DFT (PBE) run on rhombohedral SnHfZn2O6 (R3), Zn-site Ag (site 1 of 2), 12.5% Ag substitution finished: lattice constant a = 5.360 Å, lattice constant c = 14.43 Å, mean distance from the doped site to its 3 nearest neighbours = 2.221 Å, change in volume per atom = 1.226 %
DFT (PBE) run on tetragonal CsBr (I4/mmm), Br-site Te, biaxial ε_∥ = -1.5% on (001), doping level 1/16 finished: lattice constant a = 5.145 Å, lattice constant c = 7.489 Å, mean distance from the doped site to its 6 nearest neighbours = 3.782 Å, change in volume per atom = 0.761 %
r2SCAN+D3(BJ) run on trigonal Mo2W2S7Se (P3m1), S-site P (site 4 of 7), 14.3% P substitution finished: lattice constant a = 3.194 Å, lattice constant c = 24.60 Å, mean distance from the doped site to its 3 nearest neighbours = 2.409 Å, change in volume per atom = -0.603 %
DFT (r2SCAN) run on monoclinic SnGe3Si2N8 (Pm), N-site S (site 7 of 8), 1 of 16 replaced finished: lattice constant a = 8.046 Å, lattice constant b = 3.134 Å, lattice constant c = 7.985 Å, mean distance from the doped site to its 3 nearest neighbours = 2.287 Å, change in volume per atom = 4.478 %
DFT (PBEsol) run on beta-MgSO4 finished: lattice constant a = 8.606 Å, lattice constant b = 6.668 Å, lattice constant c = 4.756 Å [experiment: a = 8.582, b = 6.673, c = 4.734 Å (4 K, diffraction, on the paper's own axes)]
DFT (PBEsol) run on tetragonal MoWO6 (P4/n), O-site N (next to 1 Mo), 4.17% N substitution finished: lattice constant a = 5.232 Å, lattice constant c = 7.927 Å, mean distance from the doped site to its nearest neighbour = 1.749 Å, change in volume per atom = 0.658 %
DFT (PBE) run on monoclinic GeSi2N4 (Pm), Si-site Al (site 3 of 4), 1 of 8 replaced finished: lattice constant a = 7.838 Å, lattice constant b = 2.998 Å, lattice constant c = 7.878 Å, mean distance from the doped site to its 4 nearest neighbours = 1.857 Å, change in volume per atom = 1.697 %
DFT (r2SCAN) run on monoclinic PbSbS2Br (C2/m) finished: lattice constant a = 13.96 Å, lattice constant b = 4.036 Å, lattice constant c = 10.32 Å, density = 5.407 g/cm³, mean distance to the nearest neighbour = 2.720 Å, β of the conventional cell = 91.91 °
DFT (PBE) run on In4PAsSb2 (R3m), Si substituting for In (next to 3 P and 1 Sb), under -0.5% of biaxial strain in the (0001) plane, 25% Si finished: lattice constant a = 4.471 Å, lattice constant c = 42.40 Å, mean distance from the doped site to its 4 nearest neighbours = 2.611 Å, change in volume per atom = -4.260 %
DFT (PBE) run on trigonal AlGa2PAs2 (P3m1), As-site Se (next to 4 Ga), 1 of 8 replaced finished: lattice constant a = 4.029 Å, lattice constant c = 9.831 Å, mean distance from the doped site to its 4 nearest neighbours = 2.587 Å, change in volume per atom = 1.568 %
DFT (PBE) run on FeB-type MnB (Pnma) finished: lattice constant a = 5.441 Å, lattice constant b = 2.981 Å, lattice constant c = 4.112 Å, density = 6.549 g/cm³, mean distance to the nearest neighbour = 1.982 Å, shortest distance between two atoms = 1.803 Å [experiment: a = 5.56, b = 2.977, c = 4.145 Å (diffraction, on the paper's own axes), density 6.2 g/cm³ (288 K)]
DFT (r2SCAN) run on orthorhombic Cs2Se (Pnma) finished: lattice constant a = 8.920 Å, lattice constant b = 5.559 Å, lattice constant c = 10.88 Å, density = 4.246 g/cm³, mean distance to the nearest neighbour = 3.578 Å, shortest distance between two atoms = 3.535 Å [experiment: Cs2Se (phase not stated): density 4.39 g/cm³ (pycnometric)]
DFT (PBE) run on tetragonal Cr2ZnS4 (I41/amd), S-site As, 1 of 16 replaced finished: lattice constant a = 7.116 Å, lattice constant c = 10.02 Å, mean distance from the doped site to its 4 nearest neighbours = 2.456 Å, change in volume per atom = 0.400 %
DFT (PBEsol) run on cubic IrSrP (P213), P-site As, 25% As substitution finished: lattice constant a = 6.360 Å, mean distance from the doped site to its 3 nearest neighbours = 2.398 Å, change in volume per atom = 2.439 %
DFT (PBEsol) run on orthorhombic Ru2PAs (Pmn21) finished: lattice constant a = 3.204 Å, lattice constant b = 5.618 Å, lattice constant c = 6.243 Å, density = 9.103 g/cm³, mean distance to the nearest neighbour = 2.406 Å, shortest distance between two atoms = 2.377 Å
DFT (r2SCAN) run on monoclinic AlIn3Cu4O8 (P2/m) finished: lattice constant a = 5.560 Å, lattice constant b = 3.183 Å, lattice constant c = 11.67 Å, β of the conventional cell = 98.73 °